orthorhombic ordered Ge0.5Si0.5O2 (#20) was studied in PBE0@PBE, where its theoretical minimum vertical band gap equals 6.722 eV. trigonal ordered Ge0.25Si0.75 (#156) was studied in HSE, where its theoretical minimum vertical band gap equals 1.361 eV. monoclinic AgBiO2(010) surface (#12) (3.5 Å thick layer) was studied in HSE, where its theoretical minimum vertical band gap equals 3.088 eV. The (100) surface of InGaS2 (Pmn21) (5.7 Å film) was studied in rev-vdW-DF2, where its theoretical minimum vertical band gap equals 0.827 eV. Within PBE0@PBE, monoclinic Cd2STe2Zn (#8) is found to have a theoretical minimum vertical band gap of 2.079 eV. Within PBE+D2, 3R-MoTe2 (#160) is found to have a theoretical minimum vertical band gap of 1.093 eV. Measurements on MoTe2 (P63/mmc) find a smallest direct gap of 1.06 eV (spectroscopic ellipsometry). Within r²SCAN+D3(BJ)-ATM, hexagonal O2Ti(11-20) surface (#180) (6.7 Å thick layer) is found to have a theoretical minimum vertical band gap of 3.162 eV. Experimentally, bulk O2Ti (anatase, I41/amd) has a smallest direct gap of 3.98 eV (experiment quoted from earlier work). Within PBE+D3(BJ), a two-dimensional structure of CdI2-type Br2Mg (3L) is found to have a theoretical minimum vertical band gap of 4.625 eV. Measurements on bulk Br2Mg (P-3m1) find a band gap of 8.2 eV. Within PBE0@PBE, a two-dimensional structure of CdI2-type HfSe2 (3L) is found to have a theoretical minimum vertical band gap of 3.007 eV. Experimentally, bulk HfSe2 (1T, P-3m1) has a smallest direct gap of 2.02 eV (reflectivity). Within PBE0@PBE, orthorhombic BaGeO3(001) surface (#19) (6.4 Å thick layer) (remark: doubtful: the k-mesh, or the interpolation on it, may be too coarse) is found to have a theoretical minimum vertical band gap of 5.916 eV. Within HSE06@PBE, trigonal AlAs3BGa(11-20) surface (#156) (9.6 Å thick layer) is found to have a theoretical minimum vertical band gap of 1.503 eV. orthorhombic GeS (Pnma) was studied in LDA, where its theoretical minimum vertical band gap equals 1.085 eV. In experiments on it, the smallest direct gap is 1.7 eV (single crystal, 20 K, photoreflectance). Within GGA-PBE, the (11-20) surface of Ga5P2As3 (R3m) (6.0 Å film) is found to have a theoretical minimum vertical band gap of 0.645 eV. Measurements on bulk GaAs0.6P0.4 (alloy, F-43m) find a band gap of 1.91 eV (300 K). Within HSE03, rhombohedral GeSb2Se4 (#160) is found to have a theoretical minimum vertical band gap of 0.422 eV. rhombohedral BrMg2P(11-20) surface (#160) (4.2 Å thick layer) was studied in GGA-PBE, where its theoretical minimum vertical band gap equals 2.086 eV. Within GGA-PBEsol, CuPt-ordered GaP0.5As0.5(11-20) surface (5.8 Å thick layer) is found to have a theoretical minimum vertical band gap of 0.438 eV. When GaP0.5As0.5 (alloy, F-43m) is measured, the smallest direct gap is 2.04 eV (polycrystal, 1e+17 carriers per cm³, 300 K, electroreflectance).